Simulation summary

We ran PET-OMAD-S (machine-learned potential) on In3AlPSb3 [Pmm2] and found that its bulk modulus is 47 GPa. When hafnium zirconate [P2₁/m, No. 11] is calculated with PBEsol, the bulk modulus is 196 GPa. We ran MACE-MPA-0 (machine-learned potential) on YSc₂GaN₄ [R3̄m, No. 166] and found that its bulk modulus is 180 GPa. We ran PBE+D3(BJ) on indium(II) selenide [P6₃/mmc, No. 194] and found that its bulk modulus is 54 GPa. When InSe (3-layer polytype, R3m) is measured, the bulk modulus is 35 GPa (ultrasonic measurement). When RhCu₃ [R3̄m, No. 166] is calculated with PET-OMat-S (machine-learned potential), the bulk modulus is 164 GPa. When cadmium(II) telluride [Fm3̄m, No. 225] (lattice fixed to that of MnTe) is calculated with LDA, the bulk modulus is 150 GPa. When unstrained CdTe (cubic, F-43m) is measured, the bulk modulus is 42.4 GPa (298 K). We ran PET-OMAD-S (machine-learned potential) on Hf₂TiWSi₈ [C222, No. 21] and found that its bulk modulus is 153 GPa. When Mo₂F₅ [C2/c, No. 15] is calculated with PET-OMat-S (machine-learned potential) (remark: not the ground state), the bulk modulus is 25 GPa.